At the GGA-PBE level, beta-LiAl (uniaxial [001] strain of +3%) shows a lowest q = 0 optical phonon frequency ν$_{opt}$ (minus sign if imaginary) of 251.5 cm-1.
According to MACE-MPA-0 (machine-learned potential), Si$_2$Mo$_2$CN (Cmmm, No. 65) (remark: doubtful: it relaxed to a cell whose proportions differ from the given one's by over 8%) has a lowest q = 0 optical phonon frequency ν$_{opt}$ (minus sign if imaginary) of -341.5 cm-1.
According to PW91, GaP (+1% (110) biaxial strain) has a lowest q = 0 optical phonon frequency ν$_{opt}$ (minus sign if imaginary) of 343.4 cm-1.
According to GGA-PBE, CPb$_3$ (P$\bar{4}$m2, No. 115) has a lowest q = 0 optical phonon frequency ν$_{opt}$ (minus sign if imaginary) of 26.39 cm-1.
According to SevenNet-0+D3(BJ) (machine-learned potential), Ga4TeSe3 (P3m1) (+1% uniaxial strain along [0001]) has a lowest q = 0 optical phonon frequency ν$_{opt}$ (minus sign if imaginary) of 17.29 cm-1.
At the PET-OMat-S (machine-learned potential) level, Ba$_2$GeVS$_6$ (P$\bar{3}$m1, No. 164) shows a lowest q = 0 optical phonon frequency ν$_{opt}$ (minus sign if imaginary) of -93.24 cm-1.
At the GGA-PBE level, Ni$_2$AsSb (P$\bar{6}$m2, No. 187) (pressurized to 4 GPa) shows a lowest q = 0 optical phonon frequency ν$_{opt}$ (minus sign if imaginary) of 124.5 cm-1.
At the GGA-PBE level, cubic Laves phase CaPd$_2$ shows a lowest q = 0 optical phonon frequency ν$_{opt}$ (minus sign if imaginary) of 72.06 cm-1.
According to GGA-PBE, PbGeCl$_4$ (R$\bar{3}$m, No. 166) has a lowest q = 0 optical phonon frequency ν$_{opt}$ (minus sign if imaginary) of -108.6 cm-1.
At the PET-OMat-S (machine-learned potential) level, CeAl$_4$ (I4/mmm, No. 139) shows a lowest q = 0 optical phonon frequency ν$_{opt}$ (minus sign if imaginary) of 105.6 cm-1.
According to Tersoff (force field), Ge3Si (P-4m2) (+0.75% uniaxial strain along [100]) has a lowest q = 0 optical phonon frequency ν$_{opt}$ (minus sign if imaginary) of 167.9 cm-1.
Experimentally, unstrained GeO2 (P42/mnm) has an electronic permittivity of 4.1 (in the basal plane). Experimentally, unstrained GeO2 (crystalline, 6-coordinated Ge, P42/mnm) has a refractive index of 2.016 (at 589 nm, mean over crystal directions if anisotropic). According to GGA-PBEsol, argutite (GeO$_2$) (uniaxial [001] strain of -1.2%) has a lowest q = 0 optical phonon frequency ν$_{opt}$ (minus sign if imaginary) of 146.9 cm-1, an ε$_∞$ (isotropic average) of 4.345 and a mean long-wavelength refractive index of 2.084.
At the GGA-PBE level, Sn$_2$ZrTiO$_6$ (P4mm, No. 99) (constrained to the Pb$_2$ZrTiO$_6$ lattice) shows a lowest q = 0 optical phonon frequency ν$_{opt}$ (minus sign if imaginary) of -61.16 cm-1, an ε$_∞$ (isotropic average) of 6.474 and a mean long-wavelength refractive index of 2.544.
According to GGA-PBE, AlB2-type MgB$_2$ (uniaxial [1$\bar{1}$00] strain of +1.5%) has a lowest q = 0 optical phonon frequency ν$_{opt}$ (minus sign if imaginary) of 325.7 cm-1.
At the GGA-PBEsol level, ZrTi$_2$N$_3$ (P$\bar{3}$m1, No. 164) shows a lowest q = 0 optical phonon frequency ν$_{opt}$ (minus sign if imaginary) of 171.5 cm-1.
According to MACE-MPA-0 (machine-learned potential), Ag$_2$PdSn (F$\bar{4}$3m, No. 216) has a lowest q = 0 optical phonon frequency ν$_{opt}$ (minus sign if imaginary) of 92.36 cm-1.
At the GGA-PBEsol level, Al$_2$Cu (P$\bar{3}$m1, No. 164) (+1.5% (11$\bar{2}$0) biaxial strain) shows a lowest q = 0 optical phonon frequency ν$_{opt}$ (minus sign if imaginary) of 151.2 cm-1.
At the PET-OMat-S (machine-learned potential) level, Ir2Ni2SiGe (P3m1) shows a lowest q = 0 optical phonon frequency ν$_{opt}$ (minus sign if imaginary) of 75.80 cm-1.
According to revPBE+D3(BJ)-ATM, ScPO$_4$ (I$\bar{4}$, No. 82) has a lowest q = 0 optical phonon frequency ν$_{opt}$ (minus sign if imaginary) of 81.11 cm-1.
According to GGA-PBEsol, YZnPb (Imma, No. 74) has a lowest q = 0 optical phonon frequency ν$_{opt}$ (minus sign if imaginary) of -51.69 cm-1.
At the GGA-PBEsol level, Sn$_3$CGe$_2$ (P3m1, No. 156) shows a lowest q = 0 optical phonon frequency ν$_{opt}$ (minus sign if imaginary) of 39.38 cm-1.
According to AM05, L12 TiPt$_3$ (+2.4% (001) biaxial strain) has a lowest q = 0 optical phonon frequency ν$_{opt}$ (minus sign if imaginary) of 92.42 cm-1.
According to MACE-MPA-0 (machine-learned potential), HgAl$_5$ (P2/m, No. 10) has a lowest q = 0 optical phonon frequency ν$_{opt}$ (minus sign if imaginary) of 40.64 cm-1.
According to PBE+D3(BJ), Sn$_2$GeSi (P$\bar{4}$m2, No. 115) (+1% biaxial strain parallel to (001), zero out-of-plane strain) has a lowest q = 0 optical phonon frequency ν$_{opt}$ (minus sign if imaginary) of 54.86 cm-1.